Formula  Space group  Case  Method  Remark  Result  experiment
TlCr(SO₄)₂  #147  -  DFT (r2SCAN)  -  density 4.47 g/cm³; energy above competing phases -34 meV/atom; cohesive energy 4.51 eV/atom  -
Pd2PtS6  P-1  -  HSE06+D3  -  volume 18.2 Å³ per atom  -
LaNiAl₄  #63  -  DFT-PBE  -  volume 18.6 Å³ per atom  -
Tl₂GeBr₆  #225  -  r2SCAN+rVV10  -  density 6.06 g/cm³; energy above competing phases 36 meV/atom; cohesive energy 2.72 eV/atom  -
Ir₂Pt₅B  #187  -  DFT (r2SCAN)  -  calculated band gap 0.00 eV  -
SrInGe  #194  -  DFT (r2SCAN)  -  bulk modulus 42 GPa  -
Lu₃Pt₂  #148  -  DFT (r2SCAN)  -  volume 22.6 Å³ per atom  -
NaCuMnTe₂  #156  -  DFT (r2SCAN)  -  formation energy -0.61 eV per atom  -
Al₂O₂ClF  #59  -  r2SCAN+rVV10  -  density 3.22 g/cm³; energy above competing phases 71 meV/atom; cohesive energy 5.65 eV/atom  -
V₂ReNi  #225  -  DFT (r2SCAN)  -  formation energy -0.19 eV per atom  -
NaLi₂Fe₃O₆  #12  -  DFT (r2SCAN)  -  largest atomic moment 3.86 μB; magnetisation 0.00 T; lead of parallel spins over the best other order -146 meV per magnetic atom  -
GdRhIrSi₂  #129  -  DFT (r2SCAN)  -  magnetic moment 0.00 μB per atom  -
Ba₂CrPaO₆  #127  -  DFT (r2SCAN)  -  magnetic moment 0.00 μB per atom  -
SrCaHf2O6  Imm2  -  r2SCAN0  -  volume 13.1 Å³ per atom  -
Heusler LuCu₂In  #225  -  DFT (r2SCAN)  -  formation energy -0.34 eV per atom  -
K₂LiCuSe₂  #115  -  DFT (r2SCAN)  -  volume 23.4 Å³ per atom  -
Ag₂CdSiPo₄  #82  -  hybrid DFT (HSE06)  -  calculated least direct gap 0.11 eV  -
CaAuIn₂  #63  -  DFT (r2SCAN)  -  magnetic moment 0.00 μB per atom  -
Cu3PS4  I-42m  -  DFT (r2SCAN)  the crystal is unstable  energy given off on taking up O2 4.94 eV per molecule  -
TaI₅  #2  -  rev-vdW-DF2  -  volume 38.4 Å³ per atom  -
Ca₂Eu₂Sb₂O  #139  -  r2SCAN+rVV10  -  shear modulus 37 GPa; Young's modulus 90 GPa  -
NaBi₃O₄Cl₂  #38  -  HSE06+D3  -  calculated least direct gap 3.79 eV; density 7.43 g/cm³; energy above competing phases -20 meV/atom  NaBi3O4Cl2 (alloy, I4/mmm): band gap = 3.04 eV (UV-vis diffuse reflectance)
MgMnNi2Si2  P21/m  -  DFT (r2SCAN)  -  lead of parallel spins with both orders on one structure -71.2 meV per magnetic atom; change of the lead of parallel spins for each 1% more volume -0.44 meV per magnetic atom; excess volume of parallel spins over the opposed order -0.07 %; size of the moments with parallel spins over that in the opposed order 0.96  -
CsNaFe₂O₄  #4  -  DFT-PBE  -  volume 17.0 Å³ per atom  -
Zr₂Ga₃  #43  -  DFT (r2SCAN)  -  formation energy -0.69 eV per atom  -
CaNb₂N₂  #166  compare: mixture  DFT-PBEsol  -  band gap in PBEsol 0.00 eV  -
BaHf(BO3)2  R-3c  -  DFT-PBE  -  magnetic moment 0.00 μB per atom  -
TlAc₂CuSe₄  #63  -  r2SCAN+rVV10  -  calculated band gap 1.31 eV  -
ThCu2Ge2  I4/mmm  -  DFT (r2SCAN)  -  bulk modulus 125 GPa  -
Zr₁₀Fe₁₀Si₁₀H₉  #81  -  DFT (r2SCAN)  -  largest atomic moment 2.65 μB; magnetisation 0.00 T; size of the spin polarisation at Fermi level 0.0 %; lead of parallel spins over the best other order -5 meV per magnetic atom  -
HgBr₂  #12  -  r2SCAN+D4  -  density 6.06 g/cm³; energy above competing phases -133 meV/atom  HgBr2 (Cmc21): density = 6.1 g/cm³
KCu2VO5  P4mm  -  a learned potential, on a structure that the potential relaxed and DFT didn't  -  volume by a learned potential, on a structure that it relaxed and DFT didn't 13.87 Å³ per atom; formation energy by a learned potential, on a structure that it relaxed and DFT didn't -1.557 eV per atom; energy above rivals by a learned potential, on a structure that it relaxed and DFT didn't 141 meV per atom  -